Calculated properties

formula, symmetry, system, theory, remark, calculated energy gap [eV], experiment
KTlPb2Br6, R3, -, r2SCAN, -, 2.92, -
ordered SnS0.2Te0.8, C2/m, on the lattice of Ge5STe4, PBEsol, -, 0.00, -
hexagonal ZnTiO3, -, "+1% uniaxial strain along [0001], other dimensions held", DD-RSH-CAM, -, 5.98, unstrained ZnTiO3 (R-3): band gap 3.1 eV
Hf2VS2Se4, P-3m1, -, PBEsol+DMFT, -, 0.00, -
Mo2IrO6, P-3m1, -, OFR2, not the ground state, 0.00, -
GaAlS3, Cmc21, -2.25% biaxial strain in the (010) plane, HSE06+D3, -, 3.70, -
UPtSn, P-62m, +1% uniaxial strain along [1-100], HISS, -, 0.00, -
ThCr2Si2-type BaPd2As2, -, -, HSE06, -, 0.00, "band gap 0 eV (a metal, no gap)"
CrCoCuCd, P4/nmm, -, PBEsol, -, 0.00, -
C12H4N4S3, Pna21, -, HSE06+D3(BJ), -, 1.94, -
La2WO6, Pmn21, -, optB88-vdW, -, 2.92, -
Li3AuS2, R32, -, HSE12s, -, 3.91, -
Rh2Pt4In7Sn, Pm, +1.6% uniaxial strain along [100], MS-B86bl, -, 0.00, -
CSi4, Imm2, "+4.5% biaxial strain in the (001) plane, other dimensions held", GFN1-xTB (tight binding), doubtful: so small a gap may close between the k-points, 0.07, "Si0.8C0.2 (alloy, amorphous): band gap 2.0 eV (film, plasma-deposited from SiH4 and C2H4)"
AuVS2, R-3m, at 15 GPa, rSCAN, -, 0.00, -
stannite Cu2CdSnS4, -, +1% uniaxial strain along [110], HSE06, -, 1.20, unstrained Cu2CdSnS4 (I-42m): band gap 1.38 eV